DFT results

Compound	Space group	Case	Method	Formation energy [eV per atom]	observed
Hg8Mg7Si17As32	I-4	non-spin-polarized	r2SCANh	-0.20	-
FeHfSi	Pnma	-	r2SCAN meta-GGA	-0.69	-
Ti7S12	P-1	-	r2SCAN meta-GGA	-1.57	-
CdSc3C2	P63/mmc	-	r2SCAN meta-GGA	-0.54	-
Er2Si2O7	C2/m	-	r2SCAN meta-GGA	-3.55	-
HfY4N5	Immm	-	r2SCAN meta-GGA	-1.96	-
Ra3LaMn2O8	Amm2	-	r2SCAN meta-GGA	-2.71	-
ordered Hg0.2Cd0.8Te	R3m	-	r2SCAN meta-GGA	-0.50	-
Zr15SiO32	P1	-	r2SCAN meta-GGA	-3.65	-
Pb5Bi2S8	P-3m1	-	r2SCAN meta-GGA	-0.57	-
LuRhO3	Pnma	-	r2SCAN meta-GGA	-2.41	formation enthalpy -1180 kJ/mol, or -2.45 eV per atom (at 298 K, by a solid-electrolyte electrochemical cell)
CdZnO2	I-42d	-	r2SCAN meta-GGA	-1.39	-